At the GFN1-xTB (tight binding) level, an isolated sheet of GeC (bilayer, parallel stacking, C over Ge) shows a calculated direct band gap of 2.262 eV.

At the PW91 level, Ca4AsPO in P4/mmm (2 + 2 superlattice) shows an electron band mass of 0.27 m₀.

At the PET-OMat-S (machine-learned potential) level, ordered Ga$_{0.5}$Al$_{0.5}$As in Pmc2$_1$ shows a volume per atom of 23.7 Å^3/atom.

According to MACE-MPA-0 (machine-learned potential), Cu$_4$O$_2$SeS in P2$_1$ ((2+2) SL) (remark: doubtful) has a heat of formation of -0.35 eV/atom.

At the DFT-PBEsol level, InGaPAs in Pmm2 (3 + 3 superlattice) shows a volume per atom of 24.0 Å^3/atom.

According to hybrid DFT (HSE06), hexagonal GaP has a calculated bandgap of 2.10 eV. Measurements on GaP (P63mc) find a band gap of 2.19 eV (nanostructure, film, 10 K, photoluminescence excitation).

At the DFT (r2SCAN) level, an isolated sheet of BiSbSe$_3$ (two stacked monolayers, same orientation, selenium above deeper-lying selenium) (remark: doubtful) shows an electron affinity (EA) of 5.04 eV.

At the DFT-PBE level, Li$_2$AgAuPd$_2$O$_4$ in Pmm2 ((2+2) SL) (remark: doubtful: the gap is so narrow that the bands may be inverted) shows a reciprocal of the direction-averaged inverse hole effective mass of 0.477 m₀.